First-principles data

compound & space group & system & expt. & functional & remark & result \\
\hline
ZrCoNiSi2 & I-4m2 & (100) surface, 3.7 Å film & - & MACE-MPA-0 (machine-learned potential) & - & γ_surf 2.11 J m-2 \\
InGa3Al2N6 & P-4m2 & C substituting for N (site 3 of 3), 16.7% C & - & HSE & - & theoretical energy gap between occupied and unoccupied states 0.000 eV \\
AlGaP2 & P-4m2 & neutral P vacancy (V(P)), periodic cell with 32 atoms & - & GGA-PBEsol & doubtful & total magnetization of the cell 0.349 μ_B; maximum local spin moment 0.035 μ_B \\
(100) B2HfTi surface & Pmn2_1 & 6.2-Å-thick slab & - & GGA-PBEsol & - & γ_surf 3.22 J m-2 \\
ZrSnS4 & C2/m & - & - & PBE+D3(BJ) & - & atomic volume 22.3 Å3/atom \\
O2Sn & P3_221 & - & O2Sn (tetragonal, P42/mnm): formation enthalpy -2.01 eV/atom (293 K) & WC & doubtful: it includes the strain energy of another functional's geometry & ΔEf -1.35 eV per atom \\
Cl2O2W & Pmc2_1 & - & - & rev-vdW-DF2 & - & atomic volume 23.7 Å3/atom \\
YRh5 & P6/mmm & - & - & LDA & - & electronic DOS in a window of about ±0.4 eV centered on the Fermi energy 1.232 states/eV per atom \\
NiPd & - & film with its surfaces parallel to the (110) planes, slab thickness ca. 8 Å, Miller indices {100} in the underlying cubic lattice, Au substitution at the outermost Ni positions & - & optB88-vdW & - & theoretical band gap Eg 0.00 eV \\
(001) O8TiV3 surface & Immm & 9.8-Å-thick slab & - & GGA-PBE & - & avg. NN distance rNN 1.869 Å; film thickness (nucleus to nucleus) 8.951 Å; smallest interatomic separation 1.764 Å \\
(11-20) AlGa2P2Sb surface & P3m1 & 8.1-Å-thick slab & - & GGA-PBE & - & ionization potential (IP) 5.02 eV \\
(110) vacancy-ordered double perovskite Cl6Cs2W surface & Fm-3m & 3.6-Å-thick slab & - & GGA-PBEsol & - & electronic DOS in a window of about ±0.2 eV centered on the Fermi energy 1.737 states/eV per atom \\
GeBiSbSe4 & R3m & - & - & LDA & doubtful: the gap is so narrow that the bands may be inverted & electron effective mass m* 0.16 m0 \\
ferroelectric LiNbO3 & R3c & - & volume 10.63 Å³/atom (293 K, diffraction) & GGA-PBE & - & atomic volume 10.9 Å3/atom \\
(110) Pb4SSe2Te surface & P4mm & 15.4-Å-thick slab & - & GGA-PBEsol & - & E_vac − E_CBM 4.02 eV \\
(110) C2TaV surface & P4/mmm & 10.8-Å-thick slab & - & LDA & - & electronic DOS in a window of about ±0.2 eV centered on the Fermi energy 0.534 states/eV per atom \\
(110) GaLi2Rh surface & F-43m & 8.4-Å-thick slab & - & GGA-PBEsol & - & electronic DOS in a window of about ±0.2 eV centered on the Fermi energy 0.432 states/eV per atom \\
GaS & P-6m2 & two-dimensional crystal, 2L & - & PBE+D3(BJ) & - & E_vac − E_CBM 3.82 eV \\
rock-salt AsLa & Fm-3m & neutral interstitial O atom (O(i)), supercell of 32 atoms, under lanthanum-rich conditions & - & vdW-DF & doubtful: it includes the strain energy of another functional's geometry & energy of formation -2.38 eV \\
(100) MnP-type IrSi surface & Pnma & 11.1-Å-thick slab & - & GGA-PBEsol & - & electronic DOS in a window of about ±0.2 eV centered on the Fermi energy 0.601 states/eV per atom \\
Al2Cu & P-3m1 & neutral interstitial C atom (C(i)), periodic cell with 27 atoms & - & r²SCAN & - & electronic DOS in a window of about ±0.4 eV centered on the Fermi energy 0.271 states/eV per atom \\
Ba2O6SnZr & P4/mmm & - & - & LDA & - & atomic volume 13.9 Å3/atom \\
Zn2STe & R3m & (11-20) surface, 8.1 Å film & - & PET-MAD-S 1.6 (machine-learned potential) & - & γ_surf 0.29 J m-2 \\
MoS4W & C2/m & two-dimensional crystal, 2L & - & GGA-PBE & - & E_vac − E_CBM 4.15 eV \\
GeSe & - & two-dimensional crystal & - & GGA-PBE & - & ionization potential (IP) 4.57 eV \\
SSe3Sn4 & Pm-3m & - & - & PET-MAD-S 1.6 (machine-learned potential) & doubtful: the cell and its end members may not have kept one structure & E_mix (ref. SnSe and SnS, both Fm-3m) 9.422 meV/atom \\
CsCl-type LaHg & Pm-3m & (110) surface, 8.3 Å film & - & GGA-PBE & - & WF 3.17 eV \\
Ta3Nb2C5 & C2/m & neutral Nb vacancy, 30-atom cell, from the pure elements & - & MACE-MPA-0 (machine-learned potential) & - & energy of formation 3.89 eV \\
(0001) beta-N4Si3 surface & P6_3/m & 7.3-Å-thick slab & N4Si3 (phase not stated): mean surface energy 1.8 J/m² (powder, clean, not oxidised) & GGA-PBEsol & doubtful: it includes the strain energy of another functional's geometry & γ_surf 2.88 J m-2 \\
In2Ni3Sb2 & C2/m & - & - & PET-OMat-S (machine-learned potential) & - & atomic volume 18.4 Å3/atom \\
alpha-LiGaO2 & R-3m & (11-20) surface, 4.3 Å film & - & GGA-PBE & doubtful: it includes the strain energy of another functional's geometry & γ_surf 1.56 J m-2 \\
NbTi3Si2Ge2 & Pmmm & - & - & MS2 & - & electronic DOS in a window of about ±0.4 eV centered on the Fermi energy 0.549 states/eV per atom \\